Calculations on TiSi3O8 (space group Immm) with DFT-HSE06 yield a theoretical smallest direct gap of 3.587 eV.
With PET-MAD-S 1.6 (machine-learned potential), we obtain for Ba2HfZrO6 (space group P4/mmm) (-2.4% biaxial strain in the (110) plane) an energy relative to the unstrained cell of 18.15 meV/atom and a mean in-plane stress, positive in tension of -8.623 GPa.
Calculations on Cs2AgSbF6 (space group Fm-3m) with DFT-PBEsol yield a theoretical smallest direct gap of 3.040 eV.
Calculations on Ca2NiVO6 (space group Fm-3m) with PBE+U yield a lattice constant a of 7.655 Å.
With DFT-PBEsol, we obtain for CuGaW2O8 (space group P2) (-3% biaxial strain in the (001) plane) a longest distance from W to its first shell of neighbours of 2.025 Å and a strain normal to the (001) plane of 2.636 %.
Calculations on Nb3AsP2 (space group Fdd2) with PET-OMat-S (machine-learned potential) yield an energy of formation of -0.9 eV per atom.
With PBE+D3(BJ), we obtain for nevskite (bismuth monoselenide) (-1.6% biaxial strain in the (0001) plane) a strain normal to the (0001) plane of 1.985 %.
Calculations on AuAlTe2 (space group R-3m) with DFT-PBE yield an energy of formation of -0.2 eV per atom.
With DFT-PBE, we obtain for InB2N2As (space group Cm) a volume of 17 Å³ per atom.
Calculations on Sc2InAlN4 (space group Pmmm) (-1.5% biaxial strain in the (001) plane) with DFT-PBE yield a volume of 11 Å³ per atom.
Calculations on ordered In0.5Ga0.5As (space group P3m1) (-1.6% biaxial strain in the (0001) plane) with DFT-PBEsol (remark: without LO-TO splitting) yield a top optical phonon of 256 cm⁻¹.
With PET-MAD-S 1.6 (machine-learned potential), we obtain for rocksalt tantalum carbide a shear modulus (Hill average) of 140.9 GPa, a Young's modulus (Hill average) of 357.1 GPa, an elastic constant C11 of 619.8 GPa, an elastic constant C12 of 73.62 GPa and an elastic constant C44 of 87.43 GPa. Measurements on it find a shear modulus of 220 GPa (B1, 300 K), a Young's modulus of 537 GPa (room-temperature experiment of Brown et al. 1966), a C11 of 595 GPa (B1, single crystal, ultrasonics), a C12 of 150 GPa (B1, single crystal, neutron data) and a C44 of 190 GPa (B1, single crystal, neutron data).
Calculations on In4P3N (space group P-43m) with LAK yield a volume of 24 Å³ per atom.
With PET-MAD-S 1.6 (machine-learned potential), we obtain for TaNb2TiN4 (space group R3m) (remark: without LO-TO splitting) a top optical phonon of 577 cm⁻¹.
Calculations on Zr3Ge3N8 (space group R3) (+2% biaxial strain in the (0001) plane) with DFT-r2SCAN yield an energy relative to the unstrained cell of 4.563 meV/atom and a mean in-plane stress, positive in tension of 2.798 GPa.
Calculations on InAlAsSb (space group Pmm2) (on the lattice of GaAlAsSb) with WC yield a theoretical smallest direct gap of 0.576 eV.